TaNbNi (space group P4/nmm) / PBEsol / volume: 15.2 Å³ per atom
InBi3Se2Te4 (space group Imm2, no. 44) / r²SCAN / volume: 31.4 Å³ per atom
TiRu2Si (space group Fm-3m, no. 225), +0.5% strain applied along the [110] axis / PBEsol / volume: 13.1 Å³ per atom
C6H7N3OS (space group P2_1/c, no. 14), at 2 GPa / PET-OMAD-S+D3(BJ) (machine-learned potential) / volume: 8.8 Å³ per atom [experiment: C6H7N3OS (P21/c) at ambient pressure: volume 10.95 Å³/atom (293 K, diffraction)]
MgNiGaO4 (space group Imma, no. 74), biaxial ε∥ = -0.5%, (100) plane / r²SCAN / volume: 9.8 Å³ per atom
MgCdTe2 (space group Amm2, no. 38), +3% strain applied along the [010] axis / SOGGA / volume: 33.6 Å³ per atom
B1 neptunium monotelluride / HSE06 / volume: 30.3 Å³ per atom
CaCu2As2 (space group P4/nmm, no. 129) / LDA / volume: 16.7 Å³ per atom
CrOs3 (space group Pmmn, no. 59) / HSE06 / volume: 13.2 Å³ per atom
MgCu2SiSSe3 (space group Cm, no. 8), biaxial ε∥ = -1.6%, (001) plane / HSE06 / volume: 21.1 Å³ per atom
Ti2Si (space group I4/mcm, no. 140) / PBEsol / volume: 15.1 Å³ per atom
Sn3S2Te4 (space group P3m1, no. 156), +1.5% strain applied along the [11-20] axis / r2SCAN+D3(BJ) / volume: 29.3 Å³ per atom
Ca3VN3 (space group Cmcm, no. 63) / r²SCAN / volume: 15.9 Å³ per atom [experiment: volume 16.02 Å³/atom (diffraction)]
Nb6W5Ni (space group Immm, no. 71) / PBEsol / volume: 16.2 Å³ per atom
Cr2Ta2C3 (space group C2/m, no. 12) / HSE06 / volume: 10.7 Å³ per atom
CaYPt2Ga (space group Imm2, no. 44) / HSE06 / volume: 21.0 Å³ per atom